{"compound": "zinc-blende ZnS", "method": "PBEsol+D3(BJ)", "average volume per atom [A^3/atom]": 18.7, "observed": "volume 19.09 Å³/atom (diffraction)"}
{"compound": "MoV2O8", "space_group": "Cmm2", "system": "ε_[100] = -0.75%, uniaxial", "method": "PBEsol+U", "average volume per atom [A^3/atom]": 12.9, "observed": "unstrained MoV2O8 (Cmm2): volume 13.18 Å³/atom (diffraction)"}
{"compound": "Bi4Te4SeS", "space_group": "P2/m", "system": "ε_[010] = -2.25%, uniaxial", "method": "r2SCAN+D3(BJ)", "average volume per atom [A^3/atom]": 32.1}
{"compound": "L12 Pd3V", "system": "-0.5% isotropic strain within the (001) plane", "method": "r2SCAN-L", "average volume per atom [A^3/atom]": 14.8, "observed": "unstrained Pd3V (I4/mmm): volume 14.34 Å³/atom (diffraction)"}